{"compound": "NaO6Sn2Y", "space_group": "P4/mmm, #123", "method": "SevenNet-l3i5 (machine-learned potential)", "lowest optical phonon at the zone centre (negative if imaginary) [cm⁻¹]": -123.8}
{"compound": "WNb3Se7Te", "space_group": "P3m1", "method": "DFT (LDA)", "remark": "doubtful", "density of states within about 0.4 eV of the Fermi level [states/eV per atom]": 0.599}
{"compound": "WMo3Te8", "space_group": "P-6m2", "system": "+2.4% biaxial strain in the (0001) plane, other dimensions held", "method": "rev-vdW-DF2", "energy relative to the unstrained cell [meV/atom]": 13.32, "mean in-plane stress, positive in tension [GPa]": 3.426}
{"compound": "NiN", "space_group": "F-43m", "method": "DFT-PBE", "density of states within about 0.2 eV of the Fermi level [states/eV per atom]": 0.925, "mean Fermi velocity [10⁵ m/s]": 4.755, "Drude plasma energy (mean over directions) [eV]": 7.872, "resistivity times mean free path, ρλ (mean over directions) [10⁻¹⁶ Ω m²]": 4.223}
{"compound": "CdPbSe2", "space_group": "R-3m, #166", "method": "TPSS", "hole mass (harmonic mean over directions) [m_e]": 0.373}
{"compound": "wurtzite aluminum antimonide", "space_group": "P63mc, #186", "method": "DFT (r2SCAN)", "elastic constant C33 [GPa]": 119.4, "elastic constant C44 [GPa]": 25.56, "Poisson's ratio (Hill average)": 0.260, "Vickers hardness (empirical estimate) [GPa]": 4.793, "longitudinal speed of sound in a polycrystal [km/s]": 4.842, "transverse speed of sound in a polycrystal [km/s]": 2.756, "expt.": "AlSb (F-43m): Knoop hardness = 4 GPa, longitudinal speed of sound = 4.85 km/s (298 K), transverse speed of sound = 2.84 km/s; AlSb (zincblende, F-43m): Poisson's ratio = 0.33"}
{"compound": "FeLaO6Sc2", "space_group": "I-42m, #121", "method": "MACE-MPA-0 (machine-learned potential)", "remark": "not the ground state; without LO-TO splitting", "highest zone-center phonon frequency [cm-1]": 776}
{"compound": "SnGeSi", "space_group": "P3m1", "method": "DFT-PBE", "volume [Å³/atom]": 26.6}
{"compound": "Mg4As2S", "space_group": "P-6m2", "system": "P-6m2 order with 100% unlike pairs", "method": "DFT-PBEsol", "lattice constant a [Å]": 4.442, "lattice constant c [Å]": 10.63, "density [g/cm³]": 2.551, "mean distance to the nearest neighbour [Å]": 2.500}
{"compound": "Cs3RbCl4", "space_group": "Cmmm", "system": "+2% biaxial strain in the (001) plane", "method": "DFT-PBE", "volume [Å³/atom]": 37.2}
{"compound": "Co7Fe2Pd", "space_group": "P3m1, #156", "method": "DFT-PBE", "formation energy [eV/atom]": 0.08}
{"compound": "NbSi6Ti2", "space_group": "C222, #21", "system": "under uniaxial strain of +1.5% in the [010] direction", "method": "DFT-PBE", "longest distance from Si to its first shell of neighbours [Å]": 3.314, "mean transverse strain [%]": -0.176}
{"compound": "ClCuGaP", "space_group": "I212121, #24", "system": "-0.5% (001) biaxial strain", "method": "DFT-PBE", "hole mass (harmonic mean over directions) [m_e]": 0.736, "energy relative to the unstrained cell [meV/atom]": 0.301, "mean in-plane stress, positive in tension [GPa]": -0.316}
{"compound": "15R-silicon carbide", "method": "non-SCC DFTB (tight binding)", "volume [Å³/atom]": 10.5, "expt.": "SiC (P3m1): volume = 10.34 Å³/atom (diffraction)"}
{"compound": "Sn3N4 (tin nitride)", "space_group": "I-43d, #220", "method": "DFT-PBEsol", "energy relative to the P31c structure [meV/atom]": 4.21}
{"compound": "B4N3P", "space_group": "P-43m, #215", "method": "MACE-MPA-0 (machine-learned potential)", "formation energy [eV/atom]": -0.52}